Simulation summary

1. trigonal Te (P3121), (0001) surface, 11.9 Å film: DFT-PBEsol calculated bandgap 0.19 eV [lab value: bulk Te (hexagonal, P3121): band gap 0.33 eV]
2. Hf2S3Te3 (#6), ultrathin sheet, thickness 1 layer: PBE+D3(BJ) average nearest-neighbor distance 2.615 Å, distance between the outermost atomic planes 6.788 Å, lattice parameter a 3.704 Å, b 5.370 Å
3. (11-20) Hg3SeTe2 surface (#156), thickness t = 9.0 Å: DFT (LDA) E_vac − E_CBM 4.33 eV
4. ZrO2 (zirconium(IV) oxide) (#68), substitutional bismuth on the zirconium site, biaxial ε_∥ = +2% on (110), doping level 1/8: DFT-PBEsol substitution energy 7.95 eV
5. Al4As6GaIn (#3), neutral arsenic vacancy (next to 2 Al, 1 Ga and 1 In), 24 atoms per supercell: PBE0 calculated maximum gap around the Fermi energy 0.756 eV, calculated E_LUMO − E_HOMO 0.000 eV
6. BIn5N4P2 (#156): DFT-PBEsol lattice parameter a 3.525 Å, lattice parameter c 18.08 Å
7. N4NbSc2Ta (#187): DFT-PBE lattice parameter a 3.078 Å, lattice parameter c 10.62 Å, crystal density 7.998 g cm⁻³, average nearest-neighbor distance 2.217 Å, shortest interatomic contact 2.214 Å
8. (110) PbS2Sn surface (#123), thickness t = 14.6 Å: DFT-PBE ionization potential (IP) 3.55 eV
9. CoIrSi2 (#4): r²SCAN+rVV10 (remark: doubtful: it includes the strain energy of another functional's geometry) heat of formation -0.51 eV/atom
10. CoNi2Al3 (P-3m1), (10-10) surface, 14.0 Å film: DFT-PBE workfunction 4.40 eV
11. Al4GeO8 (#12), neutral native aluminum interstitial, 26 atoms per supercell: mBJ net spin magnetization integrated over the cell 1 Bohr magnetons, maximum local spin moment 0.142 Bohr magnetons
12. Al2Ga2SSe3 (#156), substitutional phosphorus on the selenium site (site 5 of 6), 1 of 18 replaced: PBE+D3(BJ) lattice parameter a 3.716 Å, lattice parameter c 31.38 Å, average of the 3 shortest interatomic distances from the doping site 2.308 Å, relative variation of the volume per atom -1.129 %
13. (100) C3Hf2Ta surface (#12), thickness t = 20.4 Å: DFT-PBE workfunction 3.72 eV
14. MoSe4W (#59), ultrathin sheet, thickness 1 layer: DFT-PBE ionization potential (IP) 5.20 eV
15. MgLi2In (I4/mmm): DFT-PBEsol near-Fermi-level density of states (DOS, window half-width ≈ 0.4 eV) 0.304 states/eV per atom
16. orthorhombic rhodium monogermanide: DFT-PBE V/N 15.5 Å³/atom [lab value: volume 15.01 Å³/atom (diffraction)]
17. NbReSi (P-62m), (10-10) surface, 6.0 Å film: DFT-PBE workfunction 4.44 eV
18. (110) LiZn surface (#221), thickness t = 4.3 Å: PET-OMat-S (machine-learned potential) E_surf 0.53 J/m²
19. O8Si3Sn (#65), neutral silicon vacancy (site 1 of 2), 24-atom supercell, referenced to the pure elements: rSCAN (remark: doubtful: it includes the strain energy of another functional's geometry) defect formation energy 14.09 eV
20. (001) marcasite-type cobalt ditelluride surface, thickness t = 9.8 Å: DFT-PBEsol workfunction 4.76 eV
21. Hf2NiPt5Si8 (#6): DFT (r2SCAN) average distance from Hf to its 10 nearest neighbors 2.760 Å
22. (11-20) STeZn2 surface (#156), thickness t = 6.1 Å: revPBE E_vac − E_CBM 3.14 eV
23. RuCoSi2 (P21): DFT-PBEsol shortest interatomic contact 2.305 Å
24. BiPb3Sb5Te12, ultrathin sheet: MACE-MPA-0 (machine-learned potential) (remark: doubtful: the cell and its end members may not have kept one structure) ΔE_mix vs. isostructural 2D PbBi2Te4 and 2D PbSb2Te4 -0.542 meV per atom
25. Ca3ZnCu2O6 (P2/m), N substituting for O (site 3 of 4), 16.7% N: DFT (r2SCAN) near-Fermi-level density of states (DOS, window half-width ≈ 0.4 eV) 0.217 states/eV per atom
26. (11-20) BiGa5Sb4 surface (#160), thickness t = 6.6 Å: DFT-PBE E_surf 0.42 J/m²
27. (001) η-AuSn4 surface (#68), thickness t = 10.0 Å: DFT-PBE E_surf 0.42 J/m²
28. stannite-type Cu2HgSiTe4, substitutional indium on the mercury site, 1 of 4 replaced: DFT (r2SCAN) lattice parameter a 6.206 Å, lattice parameter c 11.75 Å, average of the 4 shortest interatomic distances from the doping site 2.898 Å, relative variation of the volume per atom 0.964 %
29. Ga4NP3 (#215), substitutional selenium on the nitrogen site, 1 of 4 replaced: RPBE near-Fermi-level density of states (DOS, window half-width ≈ 0.4 eV) 0.082 states/eV per atom
30. KCl (muriate of potash), (110)-cut slab, slab thickness of about 11 Å: DFT (r2SCAN) E_vac − E_CBM 0.96 eV
31. AlN6Sc5 (#10), substitutional sulfur on the nitrogen site (site 2 of 4), 1 of 12 replaced: DFT (LDA) (remark: doubtful: it includes the strain energy of another functional's geometry) substitution energy 1.80 eV
32. AlGaNP (#156): DFT-PBEsol heat of formation -0.50 eV/atom